Calculated properties

r²SCAN run on hexagonal europium nickel platinum hydride EuNi2Pt3H3 [#183] finished: largest site-resolved magnetic moment = 6.69 μ_B, saturation magnetization = 0.67 T, modulus of the electron spin polarization P(E_F) = 40 %, magnetic energy difference ΔE = E_other − E_FM (lowest-energy other order) = 6 meV per magnetic atom
r²SCAN run on tetragonal manganese nickel nitride Mn3NiN [#140] finished: largest site-resolved magnetic moment = 3.07 μ_B, saturation magnetization = 0.00 T, modulus of the electron spin polarization P(E_F) = 0.0 %, magnetic energy difference ΔE = E_other − E_FM (lowest-energy other order) = -33 meV per magnetic atom
r²SCAN+rVV10 run on Mn(NH3)2Cl2 [C2/m] finished: largest site-resolved magnetic moment = 4.19 μ_B, saturation magnetization = 0.00 T, magnetic energy difference ΔE = E_other − E_FM (lowest-energy other order) = -9 meV per magnetic atom
r²SCAN+U run on monoclinic lithium cobalt manganese oxide Li5Co2MnO8 [#12] finished: largest site-resolved magnetic moment = 2.61 μ_B, saturation magnetization = 0.00 T, magnetic energy difference ΔE = E_other − E_FM (lowest-energy other order) = -3 meV per magnetic atom
r²SCAN run on orthorhombic thallium vanadium sulfide TlV2S4 [#44] finished: largest site-resolved magnetic moment = 1.01 μ_B, saturation magnetization = 0.00 T, magnetic energy difference ΔE = E_other − E_FM (lowest-energy other order) = -41 meV per magnetic atom
r²SCAN run on monoclinic U3O6F [#11] finished: largest site-resolved magnetic moment = 1.68 μ_B, saturation magnetization = 0.47 T, magnetic energy difference ΔE = E_other − E_FM (lowest-energy other order) = 20 meV per magnetic atom
r²SCAN run on Cr3IrN [Pm-3m] finished: largest site-resolved magnetic moment = 2.14 μ_B, saturation magnetization = 0.34 T, modulus of the electron spin polarization P(E_F) = 9 %, magnetic energy difference ΔE = E_other − E_FM (lowest-energy other order) = -286 meV per magnetic atom
PBE run on tetragonal intermetallic Fe5Rh9Sn5 [#82] finished: largest site-resolved magnetic moment = 3.11 μ_B, saturation magnetization = 0.73 T, modulus of the electron spin polarization P(E_F) = 44 %, magnetic energy difference ΔE = E_other − E_FM (lowest-energy other order) = 61 meV per magnetic atom
PBE run on TlNiF3 [P63/mmc] finished: largest site-resolved magnetic moment = 1.63 μ_B, saturation magnetization = 0.00 T, magnetic energy difference ΔE = E_other − E_FM (lowest-energy other order) = -1 meV per magnetic atom; vs experiment: TlNiF3 (6H, P63/mmc): saturation moment per atom 0.084 μB (77 K)
r²SCAN run on UVB4 [Pbam] (remark: the magnetic order is undecided) finished: largest site-resolved magnetic moment = 1.43 μ_B, saturation magnetization = 0.38 T, modulus of the electron spin polarization P(E_F) = 49 %
PBEsol run on rhombohedral copper chromium sulfide CuCrS2 [#160] finished: largest site-resolved magnetic moment = 2.36 μ_B, saturation magnetization = 0.00 T, magnetic energy difference ΔE = E_other − E_FM (lowest-energy other order) = -56 meV per magnetic atom; vs experiment: ordered moment 2.37 μB (for Cr, by neutron diffraction)
PBEsol run on rhombohedral thallium chromium oxide TlCrO2 [#166] finished: largest site-resolved magnetic moment = 2.17 μ_B, saturation magnetization = 0.55 T, modulus of the electron spin polarization P(E_F) = 86 %
r²SCAN+U run on cubic cesium protactinium uranium oxide Cs2PaUO6 [#225] (remark: the magnetic order is undecided) finished: largest site-resolved magnetic moment = 0.94 μ_B, saturation magnetization = 0.07 T, magnetic energy difference ΔE = E_other − E_FM (lowest-energy other order) = 0.0 meV per magnetic atom
r²SCAN+rVV10 run on RbTiF4 [P4/mmm] finished: largest site-resolved magnetic moment = 0.68 μ_B, saturation magnetization = 0.00 T, magnetic energy difference ΔE = E_other − E_FM (lowest-energy other order) = -38.6 meV per magnetic atom
PBE run on Sc3Bi [Pm-3m] finished: largest site-resolved magnetic moment = 0.52 μ_B, saturation magnetization = 0.26 T, modulus of the electron spin polarization P(E_F) = 3 %, magnetic energy difference ΔE = E_other − E_FM (lowest-energy other order) = 18 meV per magnetic atom
r²SCAN+U run on NiCo2O2(BO3) [Pbam] finished: largest site-resolved magnetic moment = 2.54 μ_B, saturation magnetization = 0.43 T, magnetic energy difference ΔE = E_other − E_FM (lowest-energy other order) = -13 meV per magnetic atom